Simulation summary

La2SiBr2 in P-3m1 by GW (G₀W₀@HSE06) → computed min. direct gap 0.854 eV
SrAuSn2 in Cmcm, -1% uniaxial strain along [100] by SevenNet-0 (machine-learned potential) → mean atomic volume 29 A^3/atom
TiTe3 in P21/m, +3% uniaxial strain along [100] by r2SCAN+D3(BJ) → density of states within about 0.2 eV of the Fermi energy 0.327 states/eV per atom, uniaxial stress (tension positive) 1.819 GPa
Al2GaIn3Sb6 in Cm, Cm order with 67% unlike pairs by HSE06 → ΔHf -0.2 eV atom⁻¹
MgO2Zn in C2/m, +3% biaxial strain in the (001) plane by HSE06 → computed min. direct gap 3.652 eV; vs observed: MgO2Zn (alloy, P63mc): band gap 4.5 eV (film)
Al2In3PSb4 in C2, +1.5% biaxial strain in the (001) plane by GW (G₀W₀@r2SCAN) → computed min. direct gap 1.049 eV
Al3Ga5P8 in Amm2 by PET-OMAD-S (machine-learned potential) → ΔHf -0.5 eV atom⁻¹
Hf2Pb3S7 in I4/mmm by r²SCAN (remark: doubtful: the result may have an error that comes from the set-up or the analysis) → electron effective mass 0.30 m_0
AuK3O2TeTl2 in P-4m2 by PBEsol (remark: doubtful) → mean electronic dielectric constant ε∞ 6.362, long-wavelength refractive index n∞ averaged over polarisation directions 2.522
BaLi2Se4Si in I-42m by HSE06 → ΔHf -1.4 eV atom⁻¹
Ba2CoCu2O2Se2 in I4/mmm by SevenNet-l3i5 (machine-learned potential) → Voigt–Reuss–Hill shear modulus 24.42 GPa, Young's modulus (Voigt–Reuss–Hill average) 64.80 GPa, single-crystal elastic constant C11 96.08 GPa, single-crystal elastic constant C12 46.59 GPa, single-crystal elastic constant C13 48.99 GPa, single-crystal elastic constant C33 81.39 GPa
TiVO4 in Pmc21 by MS2 → total magnetic moment per atom 0.2 μB per atom
CoNb3Ni2Si3 in P3m1 by RPA@r2SCAN → ΔHf 0.0 eV atom⁻¹
CuRuSc2 in Fm-3m by vdW-DF2 → computed bandgap 0.0 eV
AgH6MnNa in F-43m by RPA@r2SCAN (remark: doubtful: it includes the strain energy of another functional's geometry) → ΔHf 0.2 eV atom⁻¹
hexagonal WO3 in P6/mmm, +1% biaxial strain in the (11-20) plane by HSE06 → length of lattice vector a 7.419 Å, c 3.828 Å, theoretical density 6.371 g cm⁻³, mean nearest-neighbor separation 1.904 Å, smallest first-neighbour distance of tungsten 1.893 Å, maximum distance from W to its first-shell neighbors 1.914 Å; vs observed: unstrained WO3 (P21/c): density 7.16 g/cm³ (crystalline, approximate); unstrained WO3 (P6/mmm): a = 7.298, c = 3.899 Å (powder, diffraction)
Al3CoPt2 in P4/mmm by r²SCAN → density of states within about 0.2 eV of the Fermi energy 0.478 states/eV per atom
FeRh6Ta in P4/mmm by mBEEF (remark: doubtful: it includes the strain energy of another functional's geometry) → ΔHf -0.4 eV atom⁻¹
Ga2STe in P-6m2, P3m1 order with 0% unlike pairs by vdW-DF3-opt1 (remark: doubtful: it includes the strain energy of another functional's geometry) → energy relative to the P-3m1 ordering with 0% unlike pairs -0.113 meV/atom
Sr2UCdO6 in Fm-3m by HSE06 (remark: doubtful) → directionally averaged hole effective mass (harmonic mean) 1.032 m_0
Cr5MgS8 in F-43m by MACE-MPA-0 (machine-learned potential) → longitudinal sound velocity vl (polycrystalline) 5.711 km s⁻¹, shear sound speed (polycrystalline) 2.711 km s⁻¹, θD^el 341.4 K
Ca4SnTe5 in I4/mmm, at 1.5 GPa by PBEsol → directionally averaged hole effective mass (harmonic mean) 0.086 m_0
V5Al4 in I4/mmm, +1% biaxial strain in the (110) plane by r²SCAN → strain perpendicular to the (110) plane -0.818 %
Cl4F2SnTl2 in C2/m, -1% biaxial strain in the (001) plane by vdW-DF-cx → electron effective mass 0.82 m_0
TiW2Mn in P4/nmm, -1.2% biaxial strain in the (001) plane by PBEsol → 589 nm reflectivity 59.73 %, refractive index at 589 nm 4.204, extinction coefficient at 589 nm 3.831, refractive index at 193 nm 1.137, extinction coefficient at 193 nm 3.142
CoPdSi2 in Pmc21 by MACE-MPA-0 (machine-learned potential) → Voigt–Reuss–Hill shear modulus 70.69 GPa, Young's modulus (Voigt–Reuss–Hill average) 184.8 GPa, VRH Poisson's ratio 0.307, longitudinal sound velocity vl (polycrystalline) 6.017 km s⁻¹, shear sound speed (polycrystalline) 3.176 km s⁻¹, θD^el 448.2 K
CuInSb in I4mm, on the lattice of AgInSb by LDA+SOC (remark: doubtful) → mean magnitude of the group velocity on the Fermi surface 7.973 10⁵ m/s
Cd5Zn2Se2Te5 in R3m, +2.4% uniaxial strain along [0001] by HSE06 → computed bandgap 0.9 eV
AlGaIn2S4 in P1 by PET-OMAD-S (machine-learned potential) → Voigt–Reuss–Hill shear modulus 15.00 GPa, Young's modulus (Voigt–Reuss–Hill average) 36.92 GPa, VRH Poisson's ratio 0.231, longitudinal sound velocity vl (polycrystalline) 3.271 km s⁻¹, shear sound speed (polycrystalline) 1.936 km s⁻¹, θD^el 222.6 K
pentatungsten trisilicide (W5Si3) in I4/mcm, -0.8% biaxial strain in the (110) plane by r²SCAN → length of lattice vector a 9.613 Å, c 4.895 Å, theoretical density 14.74 g cm⁻³, mean nearest-neighbor separation 2.502 Å, smallest first-neighbour distance of tungsten 2.447 Å, maximum distance from W to its first-shell neighbors 3.230 Å; vs observed: unstrained W5Si3 (W5Si3-type, D8m, I4/mcm): density 14.56 g/cm³ (X-ray); unstrained W5Si3 (tetragonal, I4/mcm): a = 9.64 Å
Ag2Cl6GaNa in R3, on the lattice of NaAg2InCl6 by DD-PBE0 → computed min. direct gap 4.106 eV
NbSn2 in Fddd, at 4 GPa by r²SCAN → mean atomic volume 22 A^3/atom; vs observed: NbSn2 (Fddd) at ambient pressure: volume 22.19 Å³/atom (diffraction)